Calculated properties

MgHCl in P6₃/mmc | GW (G₀W₀@PBE) | calculated E_gap 5.59 eV
CePtSi in I4₁md, at a pressure of 4.5 GPa | r²SCAN | calculated E_gap 0.00 eV [measured: CePtSi (I41md) at ambient pressure: band gap 0 eV (a metal, no gap)]
Pt₂Ag₅Au₅ in Pmmm, -2% axial strain in the [010] direction | EAM (force field) | cell volume per atom 16.3 Å³ per atom
Ba₂Ag₂ZrSe₄S in Cm | MS0 | calculated lowest direct bandgap 0.723 eV
C₃H₁₂AlN in R3m, at a pressure of 2 GPa | r²SCAN+D3(BJ)-ATM (remark: doubtful) | harmonic mean of the directional hole effective masses 2.957 m₀
ScCrW₄ in Cm, at a pressure of 3 GPa | HSE | cell volume per atom 15.6 Å³ per atom
Ga2TeSe in P63mc, +1.6% biaxial strain in the (0001) plane | HSE06@PBE | calculated E_gap 0.70 eV [measured: GaTe0.5Se0.5 (alloy, monoclinic, C2/m): band gap 1.8 eV (nanostructure, photoluminescence)]
cesium hexafluoromanganate(IV) in P3̄m1, (0001) biaxial strain, ε∥ = +2%, ε⊥ = 0 | LDA | calculated E_gap 2.19 eV
Y₄ZrN₅ in I4/m | WC | density of states within about 0.2 eV of the Fermi energy 0.147 states/eV per atom
C₆Br₆ in P2₁/c, (100) plane strained biaxially by -1.5% | rVV10 | harmonic mean of the directional hole effective masses 1.556 m₀
YIr₂GeP in I4mm | HISS | cell volume per atom 16.1 Å³ per atom
Y₂Ru₃Cu in R3̄m, (0001) plane strained biaxially by +1.2% | WC | calculated E_gap 0.00 eV